Task: estimate the HSE06 result for Ru2PtPd (P4/mmm, No. 123) (at the lattice parameters of Fe2PtPd) (remark: without LO-TO splitting).
Answer: highest-frequency Γ mode without LO–TO splitting 211 cm-1

Q: What does r²SCAN give for Hg2Be2SSe3 (P3m1, No. 156)?
A: The volume is 22 A^3/atom.

Task: estimate the MACE-MPA-0 (machine-learned potential) result for ScTiIr2 (Cmmm) (remark: doubtful: it relaxed to a cell whose proportions differ from the given one's by over 8%).
Answer: B_0 186 GPa

Q: What does r²SCAN give for AuCu5In2 (I4/mmm)?
A: The heat of formation is 0.0 eV/atom.

Task: estimate the PET-OMAD-S (machine-learned potential) result for SnSi4 (Imma, No. 74) (remark: without LO-TO splitting).
Answer: highest-frequency Γ mode without LO–TO splitting 483 cm-1

Q: What does rVV10 give for 3R-MoSe2 (R3m, No. 160) (-2% uniaxial strain parallel to [11-20])?
A: The energy difference ΔE with respect to the unstrained lattice is 4.134 meV per atom and the uniaxial normal stress (compression negative) is -3.179 GPa.

Task: estimate the PBEsol result for LaOs2Al2B (P4/mmm, No. 123).
Answer: C33 260.0 GPa, C44 84.56 GPa, direction-averaged Drude plasma frequency 2.809 eV, Drude plasma frequency for light polarized in the basal plane 2.611 eV, c-axis Drude plasma frequency 3.169 eV and product of resistivity and electron mean free path, averaged over directions 26.24 10⁻¹⁶ Ω m²

Task: estimate the r²SCAN result for C54 TiSi2 (Fddd, No. 70) (-2.4% uniaxial strain parallel to [100]) (remark: without LO-TO splitting).
Answer: highest-frequency Γ mode without LO–TO splitting 445 cm-1

Q: What does r²SCAN give for CaBiAsO6 (P312, No. 149)?
A: The calculated density is 5.915 g/cm3, the avg. NN distance r_NN is 1.939 Å, the unit cell dimension a is 5.204 Å, the c-axis lattice parameter is 5.026 Å and the mean distance d_avg of the 6 nearest atoms from the Ca site is 2.401 Å.

Task: estimate the HSE06 result for YNbO4 (P2/c, No. 13) (+2.4% uniaxial strain parallel to [100]).
Answer: calculated VBM–CBM gap 5.0 eV
Experiment gives unstrained YNbO4 (C2/c) a band gap of 4.1 eV (powder, absorption edge and luminescence excitation).

Task: estimate the LDA result for Ba4SeTe3 (Cmmm, No. 65) (at the lattice parameters of Pb4SeTe3).
Answer: calculated VBM–CBM gap 0.9 eV

Q: What does MACE-MPA-0+D3(BJ) (machine-learned potential) give for CoAsO4 (C2/m) (at 4 GPa)?
A: The lowest Γ-point phonon frequency excluding acoustic modes (imaginary reported as negative) is 192.6 cm-1.

Q: What does rVV10 give for TaWSe2Te2 (P3m1, No. 156) (-1% (0001) biaxial strain)?
A: The density of states N(E) averaged over approximately E_F ± 0.2 eV is 0.533 states/eV per atom, the energy difference ΔE with respect to the unstrained lattice is 2.575 meV per atom and the mean biaxial stress (tension positive) is -1.653 GPa.

Task: estimate the r²SCAN result for Ba2MnZn2P2O2 (I4/mmm) (on the lattice of Ba2MnZn2As2O2).
Answer: density of states N(E) averaged over approximately E_F ± 0.2 eV 0.056 states/eV per atom, spin polarization around the Fermi energy 40.34 % and maximum local spin moment 4.180 μ_B

Task: estimate the revM11 result for In3Al3Sb2As4 (P3m1, No. 156) (under 2 GPa).
Answer: calculated VBM–CBM gap 5.1 eV

Task: estimate the HSE06 result for Mg3La (I4/mmm, No. 139).
Answer: density of states N(E) averaged over approximately E_F ± 0.2 eV 0.475 states/eV per atom

Q: What does r²SCAN give for Fe3PbGe2 (P-6m2) (on the lattice of Fe3Sn2Pb)?
A: The net magnetic moment μ is 1.4 μB/atom.

Q: What does HSE06 give for Pd2InF8 (C2/m, No. 12) (+1% uniaxial strain parallel to [010])?
A: The density of states N(E) averaged over approximately E_F ± 0.4 eV is 0.107 states/eV per atom, the energy difference ΔE with respect to the unstrained lattice is 0.590 meV per atom and the uniaxial normal stress (compression negative) is 1.331 GPa.

Q: What does HSE06 give for TiTaNbIr (F-43m, No. 216) (-1.5% (001) biaxial strain)?
A: The volume is 16 A^3/atom.

Task: estimate the PET-OMAD-S (machine-learned potential) result for HgIn2Se2 (R-3m, No. 166) (remark: doubtful: it relaxed to a cell whose proportions differ from the given one's by over 8%).
Answer: lowest Γ-point phonon frequency excluding acoustic modes (imaginary reported as negative) 18.51 cm-1

Task: estimate the r²SCAN result for Fr2K2Br3Cl (Pm, No. 6).
Answer: m_e* 0.38 mₑ

Task: estimate the HSE06 result for RbNaCdS2 (I-4m2, No. 119).
Answer: calculated density 3.480 g/cm3, avg. NN distance r_NN 2.859 Å, unit cell dimension a 4.394 Å, c-axis lattice parameter 14.09 Å and mean distance d_avg of the 4 nearest atoms from the Na site 2.643 Å

Task: estimate the HSEsol result for B4P3Sb (Amm2) (+1.5% uniaxial strain along [001]).
Answer: calculated direct gap E_g,dir 1.236 eV

Task: estimate the r²SCAN result for MgAl2O4 (Imma).
Answer: volume 9 A^3/atom
Experiment gives MgAl2O4 (Fd-3m) a volume of 9.87 Å³/atom (diffraction).

Task: estimate the r²SCAN result for ZrInSi2 (P4/mmm, No. 123).
Answer: calculated density 5.952 g/cm3, avg. NN distance r_NN 2.899 Å, unit cell dimension a 4.406 Å, c-axis lattice parameter 3.767 Å and mean distance d_avg of the 12 nearest atoms from the Si site 2.971 Å

Task: estimate the revTPSS result for D022 TaPd3 (I4/mmm) (-1.5% biaxial strain in the (001) plane).
Answer: volume 15 A^3/atom
When unstrained TaPd3 (I4/mmm) is measured, the volume is 15.01 Å³/atom (diffraction).

Task: estimate the PET-OMat-S (machine-learned potential) result for Nb3TiRh2 (P4mm, No. 99) (at the lattice parameters of Hf3TiRh2) (remark: without LO-TO splitting).
Answer: highest-frequency Γ mode without LO–TO splitting 228 cm-1

Q: What does MS-PBEl give for KTiF2Br2 (P4/mmm)?
A: The net magnetic moment μ is 0.2 μB/atom.

Task: estimate the QSGW result for MgY2GeO6 (R-3).
Answer: calculated direct gap E_g,dir 8.284 eV

Task: estimate the r²SCAN result for TaSi2 (Fddd, No. 70) (sheared by +6.75% between the [100] and [001] axes).
Answer: density of states N(E) averaged over approximately E_F ± 0.2 eV 0.261 states/eV per atom, energy difference ΔE with respect to the unstrained lattice 30.93 meV per atom and shear stress 9.875 GPa

Task: estimate the r²SCAN result for Sc2InAl3N6 (P-3m1, No. 164) (+1.6% (0001) biaxial strain).
Answer: energy difference ΔE with respect to the unstrained lattice 8.574 meV per atom and mean biaxial stress (tension positive) 8.599 GPa

Task: estimate the r²SCAN result for MnZnSn (P4/nmm, No. 129) (remark: not the ground state; without LO-TO splitting).
Answer: highest-frequency Γ mode without LO–TO splitting 210 cm-1